{"formula": "Bi1 Li1 O6 Sn2", "sg": "P4/mmm", "xc": "PBE", "energy of formation [eV per atom]": -1.34}
{"formula": "Pb₂ZrTiO₆ (lead zirconate titanate 50/50)", "sg": "I4mm", "xc": "MACE-MPA-0+D3(BJ) (machine-learned potential)", "energy of formation [eV per atom]": -2.57}
{"formula": "Ba3 O9 Ti2 Zr1", "sg": "Cmmm", "xc": "PBE", "energy of formation [eV per atom]": -3.18}
{"formula": "ordered Hg₀.₅Zn₀.₅S", "sg": "P3m1", "xc": "PET-OMat-S (machine-learned potential)", "energy of formation [eV per atom]": -0.43}
{"formula": "Cd7 S5 Se2", "sg": "I4̄m2", "xc": "PET-OMAD-S (machine-learned potential)", "energy of formation [eV per atom]": -0.61}
{"formula": "Fe3 Mn1 P2", "sg": "Pm", "xc": "PBE", "energy of formation [eV per atom]": -0.51}
{"formula": "K1 La1 Ru2 Se6", "sg": "P4/mmm", "xc": "PBE", "energy of formation [eV per atom]": -0.59}
{"formula": "Al2 Br9 Ga1", "sg": "P3̄m1", "xc": "PBE", "energy of formation [eV per atom]": -0.74}
{"formula": "Li1 Ni1 P1", "sg": "P4/nmm", "xc": "BLYP", "energy of formation [eV per atom]": -0.62}
{"formula": "ordered Ga₀.₅Al₀.₅As", "sg": "Ima2", "xc": "PBE", "remark": "doubtful: it includes the strain energy of another functional's geometry", "energy of formation [eV per atom]": -0.41}
{"formula": "WNbO4", "sg": "Cmmm", "xc": "PBEsol", "energy of formation [eV per atom]": -2.26}
{"formula": "Al2 Ba1 O6 Zr1", "sg": "Imm2", "xc": "SevenNet-0 (machine-learned potential)", "energy of formation [eV per atom]": -2.93}
{"formula": "Ta7Co6", "sg": "R-3m", "xc": "MACE-MPA-0 (machine-learned potential)", "energy of formation [eV per atom]": -0.26}
{"formula": "Ge3Si3N8", "sg": "C2", "xc": "PET-OMat-S+D3(BJ) (machine-learned potential)", "energy of formation [eV per atom]": -0.68}
{"formula": "GaAlN2", "sg": "P3m1", "xc": "SevenNet-l3i5 (machine-learned potential)", "energy of formation [eV per atom]": -0.98}
{"formula": "SiC (carborundum)", "sg": "I4̄m2", "xc": "r2SCAN", "energy of formation [eV per atom]": 0.40, "experimental value": "SiC (F-43m): formation enthalpy -73.1 kJ/mol (give or take 0.033, at 298 K)"}
{"formula": "SrCaTa2O6", "sg": "Amm2", "xc": "TPSS", "remark": "doubtful: it includes the strain energy of another functional's geometry", "energy of formation [eV per atom]": -2.80}
{"formula": "Sn2Ge3Se3Te2", "sg": "R3m", "xc": "PBEsol", "energy of formation [eV per atom]": -0.25}
{"formula": "Au1 Ge2 Zn2", "sg": "Ccc2", "xc": "PBE", "energy of formation [eV per atom]": 0.07}
{"formula": "F7 Mg1 Ni1 Tl2", "sg": "Imma", "xc": "PBE+U", "energy of formation [eV per atom]": -2.58}
{"formula": "EuCu2P4", "sg": "Fddd", "xc": "PBE+U", "energy of formation [eV per atom]": -0.47}
{"formula": "AgNbO3", "sg": "Pm-3m", "xc": "MACE-MPA-0 (machine-learned potential)", "energy of formation [eV per atom]": -1.90}
{"formula": "Sc3BiO6", "sg": "R3", "xc": "revPBE", "remark": "doubtful: it includes the strain energy of another functional's geometry", "energy of formation [eV per atom]": -2.73}
{"formula": "Hf1 O6 Sr2 Zr1", "sg": "C2/m", "xc": "PBE", "remark": "doubtful: it includes the strain energy of another functional's geometry", "energy of formation [eV per atom]": -3.51}